Benchmark for AgBi6S9 (C2/m)

Volume
- calculated, r²SCAN+rVV10: 25.09 Å³/atom
- measured: 25.48 Å³/atom (diffraction)